Computed values

Q: What does DFT (r2SCAN) give for monoclinic C₃Ti₂Zr₂ (space group #12)?
A: The bulk modulus B0 is 186 GPa.

Task: estimate the DFT (r2SCAN) result for CeCoIn5 (space group P4/mmm).
Answer: bulk modulus B0 65 GPa
Measurements on it find a bulk modulus of 78.2 GPa (tetragonal HoCoGa5 type, powder, 295 K, high-pressure x-ray diffraction).

Q: What does DFT (r2SCAN) give for monoclinic F₇Sb₂ (space group #11)?
A: The bulk modulus B0 is 19 GPa.

Q: What does r2SCAN+rVV10 give for monoclinic S₇Sc₅ (space group #12)?
A: The bulk modulus B0 is 93 GPa.

Task: estimate the DFT (r2SCAN) result for TiPd4In3 (space group I4/mmm).
Answer: bulk modulus B0 143 GPa

Q: What does DFT (r2SCAN) give for hexagonal Ba₃Nb₂O₉Sr (space group #176)?
A: The bulk modulus B0 is 90 GPa.

Q: What does DFT (r2SCAN) give for cubic Al₃Si (space group #221)?
A: The bulk modulus B0 is 89 GPa.

Task: estimate the r2SCAN+rVV10 result for rhombohedral rubidium hexabromouranate(V) (RbUBr₆) (space group #148).
Answer: bulk modulus B0 14 GPa

Q: What does DFT (r2SCAN) give for Cu9Ag (space group C2/m)?
A: The bulk modulus B0 is 153 GPa.

Q: What does DFT (r2SCAN) give for orthorhombic Ge₃Rh₅ (space group #55)?
A: The bulk modulus B0 is 183 GPa.

Task: estimate the DFT (r2SCAN) result for cubic Ru₁₆SbSi₁₅ (space group #225).
Answer: bulk modulus B0 269 GPa

Q: What does DFT (r2SCAN) give for monoclinic CaLaNbO₆Zn (space group #7) (no spin)?
A: The bulk modulus B0 is 159 GPa.